Task: estimate the DFT-r2SCAN result for RbBiO2 [R-3m].
Answer: V/N 18.6 Å³/atom

Q: What does PBE+D3(BJ) give for AsNbO4 [Pmn21] (under uniaxial strain of +2.4% in the [001] direction)?
A: The V/N is 15.2 Å³/atom.

Q: What does revTPSS give for TaMoC2 [P-3m1]?
A: The V/N is 11.0 Å³/atom.

Q: What does DFT-PBEsol give for CsCl-type MgAu?
A: The V/N is 17.3 Å³/atom.
When it is measured, the volume is 17.48 Å³/atom (diffraction).

Task: estimate the DFT-PBE result for ordered Cd0.5Zn0.5Se [P3m1].
Answer: V/N 26.5 Å³/atom

Task: estimate the PBE+D3(BJ) result for AlB7N4P4 [Pmm2].
Answer: V/N 12.2 Å³/atom

Q: What does DFT-PBEsol give for Nb2Ti3N5 [I4/mmm]?
A: The V/N is 9.8 Å³/atom.

Q: What does PBE+U give for EuEr2O4 [Pnma]?
A: The V/N is 14.5 Å³/atom.

Q: What does DFT-PBEsol give for Ag (silver) [Im-3m]?
A: The V/N is 16.7 Å³/atom.
When Ag (Fm-3m) is measured, the volume is 17.06 Å³/atom (diffraction).

Q: What does DFT (LDA) give for ordered Mg0.5Hg0.5Te [R3m]?
A: The V/N is 32.7 Å³/atom.

Q: What does DFT-PBEsol give for Hg3InGa2C3 [P-62m]?
A: The V/N is 17.4 Å³/atom.

Q: What does rVV10 give for otavite (cadmium carbonate) (under biaxial strain of +4.5% in the (0001) plane)?
A: The V/N is 12.1 Å³/atom.
Experimentally, unstrained CdCO3 (R-3c) has a volume of 11.39 Å³/atom (diffraction).